According to HSE12, NaLi2AcP2 (P-3m1) (+1.6% uniaxial strain along [0001]) has a photon energy at which the absorption coefficient reaches 10 μm⁻¹ of 2.269 eV, a R at 589 nm of 31.02 %, a n at 589 nm of 3.508, a 589 nm extinction coefficient of 0.145, a n at 193 nm of 2.137 and a 193 nm extinction coefficient of 2.644. According to PBEsol, CaIrFeP2 (I-4m2) has an elastic stiffness constant C33 of 170.2 GPa, an elastic stiffness constant C44 of 92.70 GPa, a νH of 0.219, a longitudinal wave velocity of the polycrystalline aggregate of 5.780 km s⁻¹, a shear sound speed (polycrystalline) of 3.466 km s⁻¹ and a Debye temperature ΘD from the average sound velocity of 465.3 K. According to r²SCAN, TiSSe (I2_12_12_1) (-1% uniaxial strain parallel to [010]) has a volume per atom of 27.5 A^3/atom. According to PBEsol, HfTi4MoSi4 (P4/m) (+1.2% uniaxial strain parallel to [110]) has a volume per atom of 15.1 A^3/atom. According to r²SCAN, U2Ta (P6/mmm) has a volume per atom of 19.2 A^3/atom. According to PBEsol, BaNiIrSi2 (I-4m2) (remark: without LO-TO splitting) has a top zone-centre optical mode of 400 cm⁻¹. According to SCAN, Mg2ZrPbO6 (R3) ((0001) plane strained biaxially by +2%) (remark: doubtful) has a harmonic average of the effective mass of holes over crystal directions of 2.445 mₑ. According to r²SCAN, CrPt2Al (P4/mmm) has a K0 of 198 GPa. At the SCAN level, BaSrCa2Se8 (P422) shows a CBM effective mass of 0.44 mₑ. According to LDA, Mo2WTe6 (C2/m) has a density of states N(E) averaged over approximately EF ± 0.2 eV of 0.609 states/eV per atom. At the PBEsol level, Sc4NiPt3Cu4Sn4 (P-43m) ((001) plane strained biaxially by +2%) (remark: doubtful) shows a ΔE vs. the undeformed cell of 0.865 meV/atom. According to SevenNet-0 (machine-learned potential), MnAu3Ga (P21/m) has a K0 of 106 GPa. At the HSE06+D3 level, C4H12I4N2 (P-1) (pressure: 3 GPa) shows a first-shell H bond distance (max.) of 1.090 Å and a ΔV/V0 of -16.13 %. At the r²SCAN level, Sr2GeO2Se2 (C2/m) (on the lattice of Sr2GeO2S2) shows a theoretical lowest direct band-gap energy E_dir of 2.158 eV. At the r²SCAN level, YbCoIn5 (P4/mmm) shows a density of states N(E) averaged over approximately EF ± 0.2 eV of 0.390 states/eV per atom. According to MACE-MPA-0 (machine-learned potential), Mg2SnGeP4 (I-4) has a softest optical mode frequency at q = 0 (negative if unstable) of 94.82 cm⁻¹. According to r²SCAN, Hf2IrPtCu2Al2 (P-4m2) has a volume per atom of 15.4 A^3/atom. According to SevenNet-0 (machine-learned potential), Ir6GaAl5 (Cmmm) has a shear modulus (VRH average) of 30.05 GPa, a VRH Young's modulus of 86.50 GPa, a νH of 0.439, a longitudinal wave velocity of the polycrystalline aggregate of 4.513 km s⁻¹, a shear sound speed (polycrystalline) of 1.489 km s⁻¹ and a Debye temperature ΘD from the average sound velocity of 210.0 K. At the PET-OMat-S (machine-learned potential) level, Sr3CuRuO6 (C2/c) shows a shear modulus (VRH average) of 46.17 GPa, a VRH Young's modulus of 119.7 GPa, a νH of 0.296, a longitudinal wave velocity of the polycrystalline aggregate of 5.335 km s⁻¹, a shear sound speed (polycrystalline) of 2.870 km s⁻¹ and a Debye temperature ΘD from the average sound velocity of 394.9 K. According to PBEsol, FeCoSn (P3m1) has a net spin moment of 1.00 μ_B/atom. Experiment gives FeCoSn (P63/mmc) a saturation moment per atom of 0.8567 μB (polycrystal, 5 K, SQUID magnetometry). According to PBEsol, La2Pt3ZnSb4 (P-4m2) has a crystal density of 10.39 g/cm³, a ⟨dNN⟩ of 2.783 Å, an a of 4.710 Å, a unit cell dimension c of 10.20 Å and a d_avg (Pt site to first-shell neighbours) of 2.654 Å. At the PBEsol level, YVIr2Sb2 (Pmn2_1) shows a harmonic average of the effective mass of holes over crystal directions of 0.775 mₑ. According to PET-OMAD-S+D3(BJ) (machine-learned potential), matlockite-type BaFBr (P4/nmm) has a volume per atom of 23.8 A^3/atom. When it is measured, the volume is 25.20 Å³/atom (diffraction). According to PBEsol, BeZnSi2As4 (C2) has a CBM effective mass of 0.35 mₑ.